Simulation summary

PET-OMat-S (machine-learned potential) run on Cd6S3SeTe2 (space group P3m1) finished: lowest zone-centre optic mode frequency (negative when imaginary) = 20.92 1/cm
DFT-PBE run on TiMoCN (space group P3m1), ε = +1% along [1-100], all other strain components zero finished: nearest-neighbor distance averaged over all atoms = 2.164 Å, shortest center-to-vertex distance in the Ti coordination polyhedron = 2.131 Å, longest Ti bond length in the first coordination shell = 2.245 Å
rev-vdW-DF2 run on GeZnO2 (space group P4mm), at 6 GPa finished: atomic volume = 12.7 Å3/atom
LDA (VWN) run on anatase titania (space group I41/amd), (110) plane strained biaxially by -3%, remaining dimensions unchanged (remark: doubtful) finished: hole effective mass (harmonic mean over directions) = 1.343 m_e; vs observed: unstrained TiO2 (anatase, I41/amd): hole mass 0.8 m_e (298 K)
DFT-PBE run on SiSn (space group P63mc) finished: E − E(P-3m1) = -90.75 meV per atom
DFT-PBE run on CdCo2O3 (space group Cm) (remark: doubtful) finished: DOS near E_F (about ±0.4 eV) = 0.486 states/eV per atom
PET-OMAD-S (machine-learned potential) run on BiSbSeTe2, sheet (remark: without LO-TO splitting) finished: maximum zone-center phonon frequency (no LO-TO splitting) = 183 1/cm
DFT-PBE run on cubic antiperovskite Cu3PdN finished: lattice constant a = 3.889 Å, density = 8.778 g cm⁻³, nearest-neighbor distance averaged over all atoms = 2.106 Å, shortest center-to-vertex distance in the N coordination polyhedron = 1.945 Å, longest N bond length in the first coordination shell = 1.945 Å
RPBE+D3 run on Al6TeSe2S3 (space group Cm) finished: calculated E_g = 1.32 eV
DFT-PBEsol run on tin(IV) sulfide, nanosheet, in-plane strain: +1.5%, biaxial finished: lowest zone-centre optic mode frequency (negative when imaginary) = 195.2 1/cm
DFT-PBE run on CuAlPBr, nanosheet, in-plane strain: +1%, biaxial (remark: doubtful) finished: workfunction = 4.50 eV
DFT-PBEsol run on B1 cesium iodide, -3% equibiaxial strain in (001) finished: lowest zone-centre optic mode frequency (negative when imaginary) = 55.28 1/cm
SCAN run on GaInO3 (space group R-3c) (remark: doubtful) finished: hole effective mass (harmonic mean over directions) = 1.295 m_e
PET-OMat-S (machine-learned potential) run on CsCl-type AuMg, uniaxial [001] strain of +2.4% finished: atomic volume = 18.1 Å3/atom; vs observed: unstrained AuMg (Pm-3m): volume 17.48 Å³/atom (diffraction)
PET-MAD-S 1.6 (machine-learned potential) run on Zr2NbMo2C5 (space group I4/mmm) finished: shear modulus (VRH average) = 133.0 GPa, Young's modulus (Voigt–Reuss–Hill average) = 339.4 GPa, stiffness matrix element C11 = 413.8 GPa, stiffness matrix element C12 = 234.5 GPa, stiffness matrix element C13 = 102.7 GPa, stiffness matrix element C33 = 568.6 GPa
PBE+U run on Cs2Mn3CoF12 (space group R-3m) finished: heat of formation = -2.86 eV per atom
DFT-PBEsol run on GdFe4Al8 (space group I4/mmm), -1.6% biaxial strain in the (001) plane finished: magnetization M = 0.91 μB/atom
DFT-PBEsol run on Ta3NbV2N6 (space group P321), -1.6% biaxial strain in the (0001) plane finished: strain along the (0001) plane normal = 0.809 %
DFT-PBEsol run on GaAlN2 (space group P3m1), -1% equibiaxial strain in (0001) finished: lattice constant a = 3.117 Å, c-axis lattice parameter = 5.126 Å, density = 4.803 g cm⁻³, nearest-neighbor distance averaged over all atoms = 1.902 Å, shortest center-to-vertex distance in the Ga coordination polyhedron = 1.924 Å, longest Ga bond length in the first coordination shell = 1.958 Å
DFT-r2SCAN run on Al2Zr2O7 (space group C2/m) finished: atomic volume = 12.5 Å3/atom
DFT-PBEsol run on Li4H4SeSO10 (space group P1), +1% uniaxial strain along [100], other dimensions held finished: E_strain = -0.035 meV per atom, longitudinal stress in uniaxial tension (+) or compression (−) = 0.518 GPa
PET-OMAD-S (machine-learned potential) run on Ta2SiSe2, nanosheet finished: average two-dimensional elastic modulus E_2D = 69.09 N/m
DFT-PBE run on Hf3Ir (space group P63/mmc), at 5 GPa finished: atomic volume = 19.0 Å3/atom
DFT-PBEsol run on PbSnO3 (space group I4/m), -1% biaxial strain in the (001) plane finished: calculated minimum direct band gap = 1.695 eV; vs observed: unstrained PbSnO3 (Fd-3m): band gap 2.8 eV (powder, UV-vis diffuse reflectance)
vdW-DF2 run on Ca2Hf2SiCl5 (space group Immm), at the lattice parameters of Sr2Hf2SiCl5 (remark: doubtful) finished: DOS near E_F (about ±0.2 eV) = 0.337 states/eV per atom
LAK run on Sn (space group P63/mmc) finished: atomic volume = 38.0 Å3/atom; vs observed: Sn (I41/amd): volume 27.06 Å³/atom (298 K, diffraction)
DFT-PBE run on WNb2 (space group P-3m1) finished: DOS near E_F (about ±0.2 eV) = 0.950 states/eV per atom
optB88-vdW run on SrMg2 (space group Cmcm) finished: DOS near E_F (about ±0.4 eV) = 0.683 states/eV per atom
GFN1-xTB (tight binding) run on NbSi5C3Ge3 (space group P3m1), +2.4% equibiaxial strain in (0001) finished: DOS near E_F (about ±0.4 eV) = 0.517 states/eV per atom, E_strain = 8.652 meV per atom, half-trace of the in-plane stress tensor (compression negative) = 3.397 GPa
DFT-r2SCAN run on Zr3TiZn8 (space group R3m), uniaxial [0001] strain of +0.75% finished: strain averaged over the two transverse directions = -0.206 %
DFT-PBE run on cubic PbZrO3 (space group Pm-3m) finished: density = 7.835 g cm⁻³, lattice constant a = 4.187 Å; vs observed: density 7.9826 g/cm³ (cubic perovskite, 520 K, X-ray density from lattice constant), a = 4.161 Å (cubic perovskite, 520 K)
DFT-PBEsol run on potassium yttrium tetrafluoride (space group R-3m) finished: lattice constant a = 3.961 Å, c-axis lattice parameter = 20.75 Å, density = 3.604 g cm⁻³, nearest-neighbor distance averaged over all atoms = 2.287 Å, shortest center-to-vertex distance in the Y coordination polyhedron = 2.138 Å, longest Y bond length in the first coordination shell = 2.334 Å; vs observed: KYF4 (phase not stated): density 3.6 g/cm³